DFT results

| Compound | Symmetry | System | Method | Remark | Result | experimental value |
|---|---|---|---|---|---|---|
| Pd2AlSn | P21/c | -2.4% uniaxial strain along [001], other dimensions held | r2SCAN+D3(BJ)-ATM | doubtful | density of states within about 0.4 eV of the Fermi energy 0.246 states/eV per atom; strain-induced change in total energy 6.371 meV/atom | - |
| SmAsSe | P4/nmm | -2.4% biaxial strain in the (001) plane | PBEsol | - | net spin moment 1.70 μB per atom | - |
| Ge3Pu | Pm-3m | - | PBEsol | not the ground state | average volume per atom 18.3 Å^3/atom | - |
| C17H15NO4 | P1 | pressure: 6 GPa | rVV10 | doubtful: the cell isn't fully relaxed | average volume per atom 7.6 Å^3/atom | C17H15NO4 (P1) at ambient pressure: volume 10.02 Å³/atom (293 K, diffraction) |
| Ba2GaSe | Cmcm | +1.5% [100]/[001] shear strain | r2SCAN | - | mean NN distance 3.137 Å; shortest bond length from Ba to its first coordination sphere 3.275 Å; longest Ba–X distance (X = first-shell neighbor) 3.531 Å | - |
| CdSe3Te2Zn4 | Cm | - | Stillinger-Weber (force field) | without LO-TO splitting | top zone-centre optical mode 321 cm^-1 | - |
| half-Heusler ErNiSb | F-43m | biaxially strained by +1% in the (110) plane | HSE12s | - | net spin moment 1.00 μB per atom | - |
| Cu2EuGa2 | P4/nmm | - | MACE-MPA-0 (machine-learned potential) | - | G_VRH 17.77 GPa; Young's modulus (Voigt–Reuss–Hill average) 48.87 GPa; elastic stiffness c11 102.2 GPa; elastic stiffness c12 35.32 GPa; elastic stiffness c13 57.63 GPa; elastic stiffness c33 82.67 GPa | - |
| K2MoOCl5 | I4mm | - | optB88-vdW | - | maximum atom-resolved spin moment 0.811 μ_B | - |
| Mg4CuGa | I422 | at 6 GPa | PBEsol | - | reflectance at 589 nm 80.72 %; index of refraction n for 589 nm light 1.628; extinction coefficient k at 589 nm 5.183; index of refraction n for 193 nm light 0.339; extinction coefficient k at 193 nm 1.689 | - |
| CCl3F3Si | C2/m | - | HSE06+D3 | - | average volume per atom 22.0 Å^3/atom | volume 21.24 Å³/atom (diffraction) |
| Br2Cl2CuTl2 | I4/mmm | biaxially strained by +1% in the (110) plane | r2SCAN | - | lattice parameter a 4.870 Å; c-axis lattice parameter 16.43 Å; density ρ 5.995 g/cm³; mean NN distance 2.732 Å; shortest bond length from Cu to its first coordination sphere 2.435 Å; longest Cu–X distance (X = first-shell neighbor) 2.582 Å | - |
| γ-trisilicon tetranitride | Fd-3m | biaxially strained by -1.5% in the (111) plane | DD-RSH-CAM | - | calculated energy band gap 5.47 eV | unstrained Si3N4 (γ, spinel, Fd-3m): band gap 5.05 eV |
| C14H14N4O6 | P-1 | [010] axis strained uniaxially by +1.2% | HSE06+D3 | - | calculated smallest direct gap 3.584 eV; strain-induced change in total energy 0.009 meV/atom; applied uniaxial stress (σ > 0 for tension) 0.109 GPa | - |
| Cs3Cu2I | P4/mmm | - | MACE-MPA-0+D3(BJ) (machine-learned potential) | - | average volume per atom 41.9 Å^3/atom | - |
| CoCu2Mo | P4/mmm | - | PBEsol+DMFT | - | maximum PM-phase persistent d-shell moment 0.354 μ_B; max. d-shell μ_inst 1.817 μ_B; quasi-particle mass in units of the bare band mass 1.304 | - |
| NbS4Se4W3 | Imm2 | [001] axis strained uniaxially by +3% | HSEsol | - | calculated energy band gap 0.00 eV | - |
| Ba2N4TiZr | P4mm | - | PBEsol | - | G_VRH 45.48 GPa; Young's modulus (Voigt–Reuss–Hill average) 119.9 GPa; elastic stiffness c11 179.0 GPa; elastic stiffness c12 123.2 GPa; elastic stiffness c13 73.98 GPa | - |
| TiSi3C4 | Amm2 | - | MACE-MPA-0 (machine-learned potential) | - | softest optical mode frequency at q = 0 (negative if unstable) 132.6 cm^-1 | - |
| H8SrY2 | P4/mmm | - | r2SCAN | - | enthalpy of formation -0.50 eV atom⁻¹ | - |
| In2Rh | I4/mcm | - | r2SCAN | - | average volume per atom 20.2 Å^3/atom | - |
| Ga4Ni | P3121 | - | BEEF-vdW | - | calculated energy band gap 0.00 eV | - |
| Pb2ZrSnO6 | Pmm2 | +2% biaxial strain in the (001) plane | r2SCAN | - | calculated smallest direct gap 3.172 eV | - |
| BiFeNa2O4 | P2/m | - | PBEsol | doubtful | electron effective mass m* 3.12 m₀ | - |
| Ag2RbTe2Tl | P-3m1 | P-3m1 chemical order, 62% hetero-pairs | r2SCAN | - | total energy with respect to the P-3m1 configuration with 25% unlike-atom pairs 8.520 meV/atom | - |
| Al3PtY4 | Pmm2 | biaxially strained by -3% in the (010) plane | TPSS | - | density of states within about 0.2 eV of the Fermi energy 0.836 states/eV per atom | - |
| B2GeMgO6 | R-3 | pressure: 2 GPa | PET-MAD-S 1.6 (machine-learned potential) | - | average volume per atom 8.6 Å^3/atom | - |
| Ni2RhW | P4/mmm | - | r2SCAN | - | compression modulus 278 GPa | - |
| CaMn7O12 | Im-3 | - | PBEsol | not the ground state | reflectance at 589 nm 21.44 %; index of refraction n for 589 nm light 2.575; extinction coefficient k at 589 nm 0.575; index of refraction n for 193 nm light 1.865; extinction coefficient k at 193 nm 1.294 | - |
| CoGe4Hf4Ni3 | I-42m | biaxially strained by +2% in the (001) plane | r2SCAN | - | ε_⊥ (normal to the (001) plane) -1.518 % | - |
| ordered Ga0.2Al0.8P | I-4m2 | fixed GaAl4As5 cell | PBEsol | - | elastic stiffness c13 29.01 GPa; elastic stiffness c33 94.62 GPa; elastic stiffness c44 53.10 GPa; VRH Poisson's ratio 0.165; longitudinal sound velocity v_l (polycrystalline) 6.734 km/s; polycrystalline transverse sound velocity 4.264 km/s | - |
| Au2V | Cmcm | - | optB86b-vdW | - | net spin moment 0.00 μB per atom | - |